Calculated properties

Task: estimate the PET-OMat-S (machine-learned potential) result for In5N2Sb3 in Imm2.
Answer: volume 24.3 Å³ per atom

In the lab, Ta3Sn (Pm-3n) at ambient pressure shows a volume of 18.36 Å³/atom (diffraction).
Q: What does MACE-MPA-0 (machine-learned potential) give for Ta3Sn in Pm-3n (at 4 GPa)?
A: The volume is 18.2 Å³ per atom.

Task: estimate the GGA-PBEsol result for tetragonal Ca4Hf3O10 in I4/mmm, tetragonal.
Answer: volume 13.6 Å³ per atom

Q: What does PET-OMat-S (machine-learned potential) give for monoclinic Sc4PbAsTe2 in P2/m, monoclinic?
A: The volume is 24.7 Å³ per atom.

Task: estimate the MACE-MPA-0 (machine-learned potential) result for La2Hf2O7 in C2/m.
Answer: volume 18.4 Å³ per atom

Task: estimate the SG4 result for tetragonal WTaPd4 in P4/mmm, tetragonal.
Answer: volume 15.1 Å³ per atom

Measurements on VRu (Pm-3m) find a volume of 13.37 Å³/atom (diffraction).
Q: What does rSCAN give for B2 VRu in Pm-3m?
A: The volume is 13.3 Å³ per atom.

Task: estimate the MACE-MPA-0 (machine-learned potential) result for CoAg4Cu3 in P3m1 (-0.75% biaxial strain in the (10-10) plane).
Answer: volume 15.0 Å³ per atom

Task: estimate the GGA-PBEsol result for orthorhombic Cs2AgAuS2 in Ama2, orthorhombic.
Answer: volume 28.1 Å³ per atom

Task: estimate the HSE06+D3(BJ) result for trigonal Ca6SO2Br6 in P-31m, trigonal.
Answer: volume 23.8 Å³ per atom

Task: estimate the LDA result for hexagonal Na2NbVS4 in P-6m2, hexagonal.
Answer: volume 16.4 Å³ per atom

Q: What does optB88-vdW give for rhombohedral B7P4Sb3 in R3m, rhombohedral?
A: The volume is 15.0 Å³ per atom.